rutile CrO2 (space group P42/mnm) by BEEF-vdW => magnetic moment 0.67 Bohr magnetons per atom [measured: saturation moment per atom 0.677 μB (0 K)]
L12 SnPd3 (space group Pm-3m) by B3LYP => lattice constant a 4.077 angstrom [measured: a = 3.974 Å (polycrystal, powder XRD)]
olivine Mg2SiO4 by PBE+D3 => isotropic shear modulus 78.8 GPa, polycrystalline elastic modulus E 196 GPa, Poisson's ratio (polycrystalline average) 0.241, second-order elastic constant C11 195 GPa, second-order elastic constant C12 71.1 GPa, second-order elastic constant C13 67.2 GPa [measured: shear modulus 81.2 GPa (olivine, single crystal, 298 K, Hill average of single-crystal constants, resonance), Young's modulus 201 GPa (orthorhombic, polycrystal, 293 K), Poisson's ratio 0.241 (295 K, Voigt-Reuss-Hill average of measured elastic constants)]
C14 Fe2Sc (space group P63/mmc) by vdW-DF-cx => lattice constant a 4.834 angstrom, cell length c 7.937 angstrom [measured: a = 4.954, c = 8.104 Å (powder, energy-dispersive XRD at zero pressure)]
Bi4Pb7Se13 (space group C2/m), using the r2SCAN-rVV10 relaxed structure by HLE17 => calculated smallest direct band-gap energy Eg,dir 1.09 eV [measured: band gap 0.29 eV (monoclinic)]
HfB2O5 (space group P21/c) by optB88-vdW => V/N 8.6 Å³/atom
double perovskite FeNaCs2Cl6 by r²SCANh => calculated band-gap energy 2.79 eV [measured: optical gap 2.1 eV (roughly, at room temperature, by optical absorption and photoluminescence, on a single crystal)]
La3Se4 (space group I-43d) by vdW-DF3-opt2 => magnetic moment 0.00 Bohr magnetons per atom
SrNa2GeS4 (space group R3c) by HSE06+D3 => enthalpy of formation -1.40 eV per atom
body-centered cubic Li by vdW-DF-cx => V/N 21.1 Å³/atom [measured: volume 21.61 Å³/atom (293 K, diffraction)]
rock-salt TmAs (space group Fm-3m) by hybrid DFT (HSE06) => lattice constant a 5.722 angstrom [measured: a = 5.719 Å (NaCl structure)]
Cd2Re2O7 (space group Fd-3m) by PBE0 => calculated band-gap energy 0.00 eV [measured: band gap 0 eV (pyrochlore, a metal, no gap)]
orpiment (As2S3) by DFT (r2SCAN) => enthalpy of formation -0.17 eV per atom [measured: formation enthalpy -91.61 kJ/mol (298 K, fluorine bomb calorimetry)]
Zn2EuP2 (space group P-3m1) by rVV10 => sound velocity, longitudinal 4.56 km/s, transverse sound speed cT 2.61 km/s, Debye temperature TD 316 K
Cs2W3O12Te (space group P63) by revPBE => enthalpy of formation -1.90 eV per atom
CsTa3O12Se2 (space group P-3m1) by vdW-DF3-opt2 => enthalpy of formation -2.29 eV per atom
Na2Zn3Se4O12 (space group C2/c) by DFT (r2SCAN) => lattice constant a 12.173 angstrom, b-axis lattice constant 6.711 angstrom, cell length c 14.563 angstrom, β angle 90.28 deg
HfGeO4 (space group I41/a) by optB86b-vdW => bulk modulus K 229 GPa [measured: bulk modulus 242 GPa]
cubic TiEuO3 by hybrid DFT (HSE06) => V/N 11.8 Å³/atom [measured: volume 11.91 Å³/atom (diffraction)]
defect chalcopyrite Ga2ZnS4 by vdW-DF-cx => calculated band-gap energy 2.34 eV
rock-salt NaF (space group Fm-3m) by OFR2 => lattice constant a 4.592 angstrom [measured: a = 4.61 Å (rocksalt)]
AgVO8I2 (space group Pccn), at the r2SCAN geometry by G0W0 from r²SCAN, plus r²SCAN's shift by spin-orbit coupling => calculated smallest direct band-gap energy Eg,dir 3.03 eV
Sn2P2Se6 (space group P21/c) by BEEF-vdW => lattice constant a 7.021 angstrom, b-axis lattice constant 7.910 angstrom, cell length c 12.179 angstrom, β angle 124.00 deg [measured: a = 6.808, b = 7.682, c = 11.667 Å (single crystal, 293 K, single-crystal X-ray diffraction, on the paper's own axes)]
B2 AlRu by r²SCAN+D3 => second-order elastic constant C33 359 GPa, second-order elastic constant C44 140 GPa, second-order elastic constant C66 140 GPa